Simulation summary

AgI3 (R-3m), external pressure of 6 GPa
functional: DFT (r2SCAN)
lattice constant a: 4.069 Å
density: 6.229 g/cm³
mean distance to the nearest neighbour: 2.873 Å
shortest distance from I to its first shell of neighbours: 2.870 Å
longest distance from I to its first shell of neighbours: 2.884 Å
change in volume: -18.08 %

Zr5C4O (R-3m)
functional: DFT (r2SCAN)
lattice constant a: 3.326 Å
lattice constant c: 40.54 Å
density: 6.673 g/cm³
mean distance to the nearest neighbour: 2.304 Å

Zr4Co7Ge6 (Im-3m)
functional: DFT (r2SCAN)
lattice constant a: 7.825 Å
density: 8.410 g/cm³
mean distance to the nearest neighbour: 2.500 Å

Co2RuNi2Al5 (P4mm)
functional: DFT-PBEsol
lattice constant a: 2.911 Å
lattice constant c: 14.02 Å
density: 6.584 g/cm³
mean distance to the nearest neighbour: 2.480 Å
shortest distance from Ru to its first shell of neighbours: 2.516 Å
longest distance from Ru to its first shell of neighbours: 2.535 Å

RuCo3GeSi3 (R3)
functional: DFT-PBEsol
lattice constant a: 6.352 Å
lattice constant c: 7.931 Å
density: 7.814 g/cm³
mean distance to the nearest neighbour: 2.329 Å
shortest distance from Co to its first shell of neighbours: 2.317 Å
longest distance from Co to its first shell of neighbours: 2.829 Å

Au3Ag2Zn (Cmmm), [100] axis strained uniaxially by -1.5%
functional: DFT (r2SCAN)
lattice constant a: 4.065 Å
density: 14.32 g/cm³
mean distance to the nearest neighbour: 2.803 Å
shortest distance from Ag to its first shell of neighbours: 2.815 Å
longest distance from Ag to its first shell of neighbours: 3.004 Å
mean transverse strain: 0.720 %

Hf2V3Rh (R-3m), -1% equibiaxial strain in (0001)
functional: DFT (r2SCAN)
lattice constant a: 5.081 Å
lattice constant c: 12.84 Å
density: 10.63 g/cm³
mean distance to the nearest neighbour: 2.697 Å
shortest distance from Hf to its first shell of neighbours: 2.982 Å
longest distance from Hf to its first shell of neighbours: 3.208 Å

CrCoPt6 (P4mm), -1% equibiaxial strain in (001)
functional: DFT (r2SCAN)
lattice constant a: 3.847 Å
lattice constant c: 7.853 Å
density: 18.31 g/cm³
mean distance to the nearest neighbour: 2.720 Å
shortest distance from Cr to its first shell of neighbours: 2.720 Å
longest distance from Cr to its first shell of neighbours: 2.764 Å

F (I-43m)
functional: HSE06+D3
lattice constant a: 7.157 Å
density: 1.377 g/cm³
mean distance to the nearest neighbour: 1.388 Å
experiment: F2 (solid): density = 1.9 g/cm³

BaCa3Rh6Cu2 (R3m)
functional: DFT (r2SCAN)
lattice constant a: 5.402 Å
lattice constant c: 25.53 Å
density: 7.739 g/cm³
mean distance to the nearest neighbour: 2.761 Å
shortest distance from Rh to its first shell of neighbours: 2.592 Å
longest distance from Rh to its first shell of neighbours: 3.174 Å

CsCaSbCl6 (P312), -0.5% equibiaxial strain in (0001)
functional: hybrid DFT (HSE06)
lattice constant a: 7.073 Å
lattice constant c: 7.717 Å
density: 2.520 g/cm³
mean distance to the nearest neighbour: 2.765 Å
shortest distance from Sb to its first shell of neighbours: 2.659 Å
longest distance from Sb to its first shell of neighbours: 2.659 Å

CsK2AsO4 (I-42m), [110] axis strained uniaxially by -1%
functional: hybrid DFT (HSE06)
lattice constant a: 6.394 Å
lattice constant c: 8.068 Å
density: 3.524 g/cm³
mean distance to the nearest neighbour: 2.128 Å
shortest distance from Cs to its first shell of neighbours: 3.234 Å
longest distance from Cs to its first shell of neighbours: 3.390 Å

NaBa2O6Br (Fm-3m)
functional: DFT-PBEsol
lattice constant a: 8.152 Å
density: 5.806 g/cm³
mean distance to the nearest neighbour: 2.068 Å

ordered Zr0.75Ti0.25As (P3m1), external pressure of 5 GPa
functional: DFT (r2SCAN)
lattice constant a: 3.735 Å
lattice constant c: 12.56 Å
density: 6.799 g/cm³
mean distance to the nearest neighbour: 2.625 Å
shortest distance from As to its first shell of neighbours: 2.516 Å
longest distance from As to its first shell of neighbours: 2.755 Å

AgZnIn2 (R-3m)
functional: DFT (r2SCAN)
lattice constant a: 3.287 Å
lattice constant c: 26.46 Å
density: 8.106 g/cm³
mean distance to the nearest neighbour: 2.900 Å
shortest distance from Ag to its first shell of neighbours: 2.928 Å
longest distance from Ag to its first shell of neighbours: 3.287 Å

C17H22B10 (P-1), external pressure of 2 GPa
functional: HSE06+D3
lattice constant a: 6.499 Å
lattice constant b: 11.37 Å
lattice constant c: 12.05 Å
density: 1.391 g/cm³
mean distance to the nearest neighbour: 1.162 Å
shortest distance from B to its first shell of neighbours: 1.172 Å
experiment: C17H22B10 (P-1): a = 6.971, b = 11.76, c = 12.98 Å (single crystal, 293 K, single-crystal X-ray diffraction, on the paper's own axes)